Computed values

formula	space group	case	method	remark	result	lab value
betaII-VLi3O4	-	+0.8% uniaxial strain along [010]	r²SCANh	-	theoretical bandgap 5.18 eV	unstrained VLi3O4 (Pmn21): optical gap 3.87 eV (single crystal, UV-visible transmission edge)
Co6Pd2GeSi7	Pm	-	PET-OMat-S (machine-learned potential)	-	bulk modulus K 172 GPa	-
Zn2Mg5O7	I4/mmm	+2.4% uniaxial strain along [001], other dimensions held	rigid-ion Morse (force field)	-	energy relative to the unstrained structure 4.552 meV per atom; uniaxial tensile stress (negative in compression) 6.118 GPa	-
MnCrPGe	Cm	-1% uniaxial strain along [100]	DFT (PBEsol)	doubtful	lattice parameter along the a axis 5.014 Å; b-axis lattice constant 2.930 Å; c 6.735 Å; density 7.068 g/cm^3; avg. NN distance rNN 2.317 Å; shortest bond length from Mn to its first coordination sphere 2.255 Å	-
Ge5Si	P3m1	+2% biaxial strain in the (0001) plane, other dimensions held	DFT (PBEsol)	-	energy relative to the unstrained structure 9.762 meV per atom; mean in-plane stress (negative in compression) 3.288 GPa	-
TaVS5	I4mm	-	PET-OMAD-S (machine-learned potential)	without LO-TO splitting	maximum zone-center phonon frequency (no LO-TO splitting) 511 1/cm	-
L10 FeNi	P4/mmm	-	DFT (PBEsol)	-	magnetization M 1.57 Bohr magnetons per atom	Fe0.5Ni0.5 (alloy, Fm-3m): saturation moment per atom 1.65 μB (magnetisation)
hcp Mg	P63/mmc	at 6 GPa	r2SCAN meta-GGA	-	Fermi-surface average of vF 10.01 10⁵ m/s; melting point 1434 K	Mg (P63/mmc) at ambient pressure: melting point 923 K (CRC Handbook value)